Na2BaNBr (P4/mmm, no. 123), (110) biaxial strain, ε = +1% by GGA-PBEsol => cell parameter a 4.799 angstrom, c-axis length 5.442 angstrom, theoretical density 3.673 g cm⁻³, ⟨d_NN⟩ 2.658 angstrom, distance from barium to the closest atom in its first coordination shell 2.721 angstrom, longest Ba bond length in the first coordination shell 2.721 angstrom
InAl4GaN6 (P3m1) by DFT-LDA => cell parameter a 3.164 angstrom, c-axis length 15.46 angstrom, theoretical density 4.664 g cm⁻³, ⟨d_NN⟩ 1.902 angstrom
SiGe (P3m1, no. 156) by GFN1-xTB (tight binding) => V/N 23.1 Å^3/atom
aluminum niobium oxide AlNbO4 (Imm2, no. 44), (001) biaxial strain, ε = +3% by GGA-PBE => cell parameter a 3.935 angstrom, lattice constant b 6.211 angstrom, c-axis length 8.443 angstrom, theoretical density 2.959 g cm⁻³, ⟨d_NN⟩ 1.841 angstrom, distance from aluminum to the closest atom in its first coordination shell 1.794 angstrom
beta-InSe, (0001) biaxial strain, ε = -0.8% by MACE-MPA-0+D3(BJ) (machine-learned potential) => lowest zone-centre optic mode frequency (negative when imaginary) 15.97 1/cm
indium gallium phosphide In2GaP3 (Cm, no. 8), Cm-type ordering by r²SCAN => harmonic mean of the directional hole effective masses 0.213 m_0
Na4ZrCO6 (C2), +3% biaxial strain in the (010) plane, other dimensions held by GGA-PBE => computed band gap E_g 3.27 eV
MgPbPAs (R3m, no. 160) by revTPSS (remark: doubtful: it includes the strain energy of another functional's geometry) => ΔH_f -0.04 eV/atom
CoAgAl2 intermetallic (P4/mmm, no. 123), +2% [001] uniaxial strain by rVV10 (remark: without LO-TO splitting) => top zone-centre optical mode 332 1/cm
GaAlNP (Cm, no. 8), (010) biaxial strain, ε_∥ = -3%, ε_⊥ = 0 by GGA-PBEsol => conduction-band effective mass 0.20 m_0
Pb2Zr2N3I3 (Pmm2, no. 25) by r²SCAN => DOS near E_F (about ±0.2 eV) 0.376 states/eV per atom
elpasolite Cs2NaYCl6 by GGA-PBEsol => V/N 30.1 Å^3/atom; vs measured: volume 30.97 Å³/atom (diffraction)